Calculated properties

Crystal & Space group & Case & Theory & Remark & Result & measured \\
\hline
Co3CeB2 & P6/mmm & - & vdW-DF-cx & - & a 4.992 Å; c 3.005 Å & a = 5.058 Å (298 K) \\
TlAsSe2 & P21/c & - & r2SCANh & - & average volume per atom 29.1 Å³/atom & volume = 27.29 Å³/atom (293 K, diffraction) \\
lithiophilite (lithium manganese phosphate) & - & - & PBE+U & - & average volume per atom 11.2 Å³/atom & volume = 10.81 Å³/atom (diffraction) \\
CuSO4 (copper sulfate) & Pnma & - & vdW-DF-cx & - & a 8.414 Å; unit cell dimension b 6.644 Å; c 4.885 Å & a = 8.39, b = 6.69, c = 4.83 Å (diffraction, on the paper's own axes) \\
α-dibismuth trimolybdenum dodecaoxide & - & - & MS2 & - & formation energy per atom -1.78 eV/atom & - \\
K2Hg(CN)4 & Fd-3m & - & optB86b-vdW & - & average volume per atom 23.7 Å³/atom & volume = 23.61 Å³/atom (diffraction) \\
Ba3Cr2O8 (barium chromate(V)) & R-3m & - & r2SCAN+U & - & computed E_gap 0.56 eV & - \\
perovskite potassium zinc fluoride & - & - & DFT (r2SCAN) & - & B0 84 GPa & bulk modulus = 77.6 GPa (from measured elastic constants) \\
zinc-blende CdS & F-43m & - & BLYP & - & average volume per atom 27.5 Å³/atom & volume = 24.81 Å³/atom (diffraction) \\
Cd2SrSb2 & P-3m1 & - & SCAN & - & average volume per atom 30.1 Å³/atom & volume = 30.04 Å³/atom (diffraction) \\
zabuyelite (lithium carbonate) & - & - & vdW-DF2 & - & a 8.411 Å; unit cell dimension b 5.023 Å; c 6.276 Å; β 114.35 degrees & a = 8.361, b = 4.977, c = 6.196 Å (298 K, neutron powder diffraction, on the paper's own axes) \\
Ir2S3 & Pbcn & - & BEEF-vdW & - & average volume per atom 16.2 Å³/atom & - \\
ICl (iodine monochloride) & P21/c & - & vdW-DF2 & - & formation energy per atom -0.25 eV/atom & formation enthalpy = -8.44 kcal/mol (α, 298 K) \\
Sn2K2S5 & C2/c & - & BLYP & - & formation energy per atom -0.77 eV/atom & - \\
Cr & Im-3m & - & RPBE & - & μ_spin(Cr) 1.43 μB & ordered moment = 0.4 μB (bcc, for Cr, approximate) \\
YbKSiS4 & P21 & - & r2SCAN+rVV10 & - & formation energy per atom -1.52 eV/atom & - \\
NiLuC2 & Amm2 & - & DFT-PBEsol & - & a 3.416 Å; unit cell dimension b 4.455 Å; c 5.878 Å & a = 3.45, b = 4.479, c = 5.986 Å (295 K, powder X-ray diffraction, on the paper's own axes) \\
ReB4 (rhenium tetraboride) & P63/mmc & - & r2SCANh & - & formation energy per atom -0.21 eV/atom & - \\
rock salt vanadium nitride & Fm-3m & - & vdW-DF-cx & - & orientation-averaged shear modulus G 168 GPa; isotropic modulus of elasticity E 433 GPa; aggregate Poisson's ratio 0.288; elastic constant C11 675 GPa; elastic constant C12 172 GPa; elastic constant C13 172 GPa & shear modulus = 142 GPa (NaCl type), Young's modulus = 380 GPa (cubic, 298 K); VN (Fm-3m): Poisson's ratio = 0.256 (film, VRH average of measured elastic constants), C11 = 533 GPa (film, line-focus acoustic microscopy); VN (cubic, Fm-3m): C12 = 121 GPa (epitaxial single-crystal film on MgO(001), 1.2 um thick, SAW velocity directional variation) \\
Zn2EuP2 & P-3m1 & - & hybrid DFT (HSE06) & - & computed E_gap 0.67 eV & - \\
In4Te3 (tetraindium tritelluride) & Pnnm & - & r2SCAN+rVV10 & - & a 12.838 Å; unit cell dimension b 15.713 Å; c 4.454 Å & a = 12.756, b = 15.63, c = 4.441 Å (diffraction, on the paper's own axes) \\
Heusler MnRu2Si & - & - & r2SCAN+rVV10 & - & crystal cohesive energy 6.00 eV/atom & - \\
antifluorite potassium telluride & - & - & r2SCAN+D4 & - & average volume per atom 45.1 Å³/atom & volume = 45.15 Å³/atom (diffraction) \\
OsO4 (osmium tetroxide) & C2/c & - & revPBE & it relaxed far from the starting structure & average volume per atom 36.1 Å³/atom & OsO4 (C2): volume = 16.43 Å³/atom (diffraction) \\
CsCl-type cesium bromide & - & - & HSE06+D3 & - & θD 149 K & Debye temperature = 125 K \\
chalcopyrite copper aluminum diselenide & I-42d & - & AM05 & - & formation energy per atom -0.58 eV/atom & - \\
β-gallium(II) sulfide & - & - & PBE+D3 & - & a 3.590 Å; c 15.446 Å & a = 3.585, c = 15.5 Å (hP8) \\
AuHf2 & I4/mmm & - & DFT (r2SCAN) & - & formation energy per atom -0.47 eV/atom & - \\
wurtz-stannite copper zinc silicon sulfide & - & using the r²SCAN-relaxed structure & r2SCAN with independent particles and HSE06's gap, where absorption reaches 1 per μm & - & computed Eg^opt 2.94 eV & band gap = 3.1 eV (wurtz-stannite, indirect, E parallel to c, extrapolated to 0 K) \\
NASICON-type RbTi2P3O12 & - & - & r2SCAN+D4, Reuss's bound, as under hydrostatic pressure & - & B0 124 GPa & bulk modulus = 104 GPa (R-3c, single crystal, high-pressure single-crystal XRD) \\
AgTe & Pnma & - & HSE06+D3 & - & a 19.815 Å; unit cell dimension b 8.767 Å; c 4.457 Å & a = 20.1, b = 8.882, c = 4.614 Å (diffraction, on the paper's own axes) \\
orthorhombic LuFeO3 & Pnma & - & rVV10 & in its own antiferromagnetic order & total magnetic moment per atom 0.00 μ_B/atom & saturation moment per atom = 0.0108 μB (orthoferrite, in a saturating field, weak ferromagnetic moment of canted antiferromagnet) \\